| compound | space group | system | theory | remark | result | lab value |
|---|---|---|---|---|---|---|
| HfSTe | P3m1 | uniaxial [11-20] strain of -2% | PBE+D3(BJ) | - | mean transverse strain 0.374 % | - |
| V5B2Si T2 phase | - | +1.6% isotropic strain within the (100) plane | PET-OMat-S (machine-learned potential) | - | volume 11.5 Å³ per atom | unstrained V5B2Si (I4/mcm): volume 11.38 Å³/atom (diffraction) |
| GaCoO3 | Pm-3m | on the lattice of InCoO3 | DFT-PBEsol | - | mean distance to the nearest neighbour 2.004 Å; mean distance from the Ga site to its 12 nearest neighbours 2.617 Å | - |
| ordered Pd2Si0.5Ge0.5 | P-6m2 | P = 9 GPa | DFT-PBEsol | - | density of states within about 0.2 eV of the Fermi level 0.447 states/eV per atom | - |
| Ga2PSb | R3m | -1% biaxial strain in the (0001) plane | DFT-PBEsol | - | calculated band gap 0.00 eV | - |
| CuAsTe2 | P-4m2 | - | PET-OMat-S (machine-learned potential) | without LO-TO splitting | highest zone-center phonon 170 cm⁻¹ | - |
| Mg2SnGeO4 | Cm | -1% uniaxial strain along [100] | rev-vdW-DF2 | - | volume 13.0 Å³ per atom | - |
| Li2MnV3O8 | R3m | at 8 GPa | DFT-PBE | doubtful: the gap is so narrow that the bands may be inverted | electron effective mass 1.63 electron masses | - |
| NiO8Cl2 | - | sheet, biaxial strain ε_∥ = +1% | PBEsol+U | - | ionization energy 8.33 eV | - |
| Al3ScO6 | P-3m1 | biaxially strained by -3% in the (0001) plane, cell otherwise fixed | DFT-PBEsol | - | mean distance to the nearest neighbour 1.858 Å; shortest distance from Al to its first shell of neighbours 1.745 Å; longest distance from Al to its first shell of neighbours 1.971 Å | - |
| AlGa2SbAs2 | P3m1 | - | DFT-HSE06 | - | calculated band gap 0.65 eV | - |
| Ga5AlP6 | Pm | - | RPBE | - | hole mass (harmonic mean over directions) 0.245 m_e | - |
| Ga4Fe6Li | R-3m | -4.5% isotropic strain within the (0001) plane | PW91 | - | density of states within about 0.4 eV of the Fermi level 0.573 states/eV per atom; spin polarisation near the Fermi level -18.86 %; largest spin moment on one atom 1.896 μB | - |
| CuAu-ordered Al0.5Ga0.5N | P-4m2 | - | DFT-PBE | - | volume 11.2 Å³ per atom | - |
| NbTa3HfC5 | I4mm | - | DFT-PBEsol | - | density of states within about 0.2 eV of the Fermi level 0.307 states/eV per atom | - |
| rock-salt sodium chloride | - | - | HSE06@PBE | - | calculated band gap 6.47 eV | band gap 9.0 eV (approximate, optical absorption) |
| tetragonal BaO2 | I4/mmm | -1.5% uniaxial strain along [110] | PET-OMat-S (machine-learned potential) | - | energy relative to the unstrained cell 1.508 meV/atom; uniaxial stress, positive in tension -1.891 GPa | - |
| AlB3N4 | Imm2 | at 1 GPa | PBE+D3(BJ) | doubtful | hole mass (harmonic mean over directions) 1.115 m_e | - |
| ordered Sn0.25Si0.75O2 | Immm | +3% isotropic strain within the (010) plane | DFT-PBE | - | volume 9.6 Å³ per atom | - |
| As3Al2N2P3 | R3m | P = 2.5 GPa | DFT-PBE | - | density of states within about 0.2 eV of the Fermi level 0.168 states/eV per atom | - |
| half-Heusler PdScSb | - | +0.75% isotropic strain within the (110) plane | DFT-PBE | without LO-TO splitting | highest zone-center phonon 201 cm⁻¹ | - |
| Mg3Cd3S5Te | P3m1 | sheared by +6.75% between the [0001] and [1-100] axes | DFT-PBEsol | - | energy relative to the unstrained cell 4.816 meV/atom; shear stress 0.902 GPa | - |
| In5N2As3 | C2 | -1.5% biaxial strain in the (001) plane | DFT-PBEsol | - | longest distance from As to its first shell of neighbours 2.641 Å; strain normal to the (001) plane 1.489 % | - |
| Ag2LaLi | P4/mmm | +1.6% uniaxial deformation along [110], cell otherwise fixed | DFT-PBE | - | density of states within about 0.2 eV of the Fermi level 0.695 states/eV per atom; mean Fermi velocity 4.974 10⁵ m/s; energy relative to the unstrained cell 0.885 meV/atom; uniaxial stress, positive in tension 0.794 GPa | - |